ruthenium (Ru) in Cmcm, no. 63 by GGA-PBEsol => DOS within ~0.4 eV of E_F 0.801 states/eV per atom, direction-averaged Drude plasma frequency 8.923 eV, ρ_0λ averaged over transport directions 4.566 10⁻¹⁶ Ω m²; vs experiment: Ru (P63/mmc): product of resistivity and mean free path = 5.06 10⁻¹⁶ Ω m² (film, by Fuchs' model, Fuchs-Sondheimer fit of resistivity against thickness)
bcc molybdenum by GGA-PBE => DOS within ~0.4 eV of E_F 0.675 states/eV per atom
WMoCuAl5 in P4/mmm, no. 123, Zn substituting for Al (Zn_Al) (next to 8 Al and 4 W), on 1 of 20 sublattice sites by GGA-PBEsol => DOS within ~0.4 eV of E_F 0.174 states/eV per atom
omega-phase titanium, neutral monovacancy (V_Ti) (14-fold site), 36-atom supercell by r²SCAN => DOS within ~0.4 eV of E_F 1.049 states/eV per atom
CaHg in Cmmm, no. 65, Ga substituting for Hg (Ga_Hg), (110)-oriented, in-plane biaxial strain of +1%, 1 of 16 sites doped by GGA-PBEsol => DOS within ~0.4 eV of E_F 0.600 states/eV per atom
BaSi6 in Cmcm, no. 63 by GGA-PBE => DOS within ~0.4 eV of E_F 0.303 states/eV per atom
PdNiSi in P-62m, no. 189, Pt substituting for Pd (Pt_Pd), dopant: Pt, 11.1% by r²SCAN => DOS within ~0.4 eV of E_F 0.232 states/eV per atom
HfTiSi4 in C2/m, no. 12, Al substituting for Si (Al_Si) (next to 3 Hf, 4 Si and 1 Ti), dopant: Al, 4.17% by GGA-PBEsol => DOS within ~0.4 eV of E_F 0.267 states/eV per atom
C14 YOs2 in P63/mmc, no. 194, Sc substituting for Y (Sc_Y), dopant: Sc, 8.33% by optB88-vdW => DOS within ~0.4 eV of E_F 0.929 states/eV per atom
MgAl in Pmma, no. 51 by LDA => DOS within ~0.4 eV of E_F 0.391 states/eV per atom, mixing enthalpy (reference states: Mg and Al, both in space group P63/mmc) -10.33 meV atom⁻¹
FePdNi2 in P4/mmm, no. 123, neutral Ni antisite on the Pd site (Ni_Pd), 32-atom supercell by GGA-PBEsol => DOS within ~0.4 eV of E_F 0.869 states/eV per atom, spin polarization around the Fermi energy -61.45 %, net μ_spin per cell 38.09 μ_B, maximum local spin moment 3.050 μ_B
IrCo2NiSi4 in Pm, no. 6, Cu substituting for Co (Cu_Co) (site 1 of 2), on 1 of 8 sublattice sites by r²SCAN => DOS within ~0.4 eV of E_F 0.279 states/eV per atom
Si3C in P-4m2, no. 115, B substituting for C (B_C), on 1 of 8 sublattice sites by r²SCAN (remark: doubtful) => DOS within ~0.4 eV of E_F 0.145 states/eV per atom
GaAl5As2P4 in Cm, no. 8 by GGA-PBE => DOS within ~0.4 eV of E_F 0.232 states/eV per atom, enthalpy of mixing ΔH_mix from the C2/m end members GaAl5As6 and GaAl5P6 6.818 meV atom⁻¹
LaSbRu2O6 in R3, no. 146, N substituting for O (N_O) (next to 2 Ru), dopant: N, 8.33% by GGA-PBEsol (remark: doubtful: the average over energy may be far from the value at the Fermi level itself, and can even change the other way) => DOS within ~0.4 eV of E_F 0.379 states/eV per atom
W5Mo3 in C2/m, no. 12, Re substituting for Mo (Re_Mo) (next to 4 Mo and 4 W), dopant: Re, 16.7% by LDA => DOS within ~0.4 eV of E_F 0.569 states/eV per atom
PtSeTe in P3m1, no. 156, Rh substituting for Pt (Rh_Pt), on 1 of 9 sublattice sites by rev-vdW-DF2 => DOS within ~0.4 eV of E_F 0.293 states/eV per atom
rock-salt indium arsenide in Fm-3m, no. 225 by vdW-DF-C09 (remark: doubtful) => DOS within ~0.4 eV of E_F 0.518 states/eV per atom
NaCu2 in Fd-3m, Cd substituting for Cu, 1 in 16 by GGA-PBEsol => DOS within ~0.4 eV of E_F 0.290 states/eV per atom
TaNb2Ru9 in P4/mmm, neutral Ru vacancy (site 3 of 4), 24-atom cell by WC => DOS within ~0.4 eV of E_F 1.160 states/eV per atom
Hf2TiC3 in I4/mmm, no. 139, B substituting for C (B_C) (next to 5 Hf and 1 Ti), on 1 of 15 sublattice sites by r²SCAN+D3(BJ) => DOS within ~0.4 eV of E_F 0.162 states/eV per atom
δ′-niobium nitride, neutral missing Nb atom (V_Nb), 36-atom supercell by SCAN => DOS within ~0.4 eV of E_F 0.240 states/eV per atom
Hf5CP4 in I4/m, no. 87 by r²SCAN => DOS within ~0.4 eV of E_F 0.324 states/eV per atom
TiNbSi4 in Pmma, no. 51 by LAK (remark: doubtful: the average over energy may be far from the value at the Fermi level itself, and can even change the other way) => DOS within ~0.4 eV of E_F 0.310 states/eV per atom
PtNi3Si8 in P4/mmm, no. 123 by r²SCAN => DOS within ~0.4 eV of E_F 0.256 states/eV per atom
RuCuAl4 in P4/mmm, neutral C interstitial, 24-atom cell by GGA-PBEsol => DOS within ~0.4 eV of E_F 0.338 states/eV per atom
tantalum carbide (TaC) in P63mc, no. 186 by GGA-PBEsol => DOS within ~0.4 eV of E_F 0.354 states/eV per atom
MnP-type PdGe in Pnma, (010) surface, 3.6 Å film by GGA-PBE => DOS within ~0.4 eV of E_F 0.546 states/eV per atom
Ru2CoCuAl8 in P4/mmm, no. 123, neutral Cu antisite on the Al site (Cu_Al), 24-atom supercell by r²SCAN => DOS within ~0.4 eV of E_F 0.320 states/eV per atom
TiMoAl6 in C2/m, no. 12, neutral missing Al atom (V_Al) (next to 8 Al, 2 Mo and 2 Ti), 24-atom supercell by GGA-PBE => DOS within ~0.4 eV of E_F 0.398 states/eV per atom
WMoTe2S2, 2D slab by GGA-PBEsol => DOS within ~0.4 eV of E_F 0.250 states/eV per atom
GaNb4Se8 in F-43m, no. 216, Te substituting for Se (Te_Se) (3-fold site), dopant: Te, 12.5% by GGA-PBE (remark: doubtful) => DOS within ~0.4 eV of E_F 0.490 states/eV per atom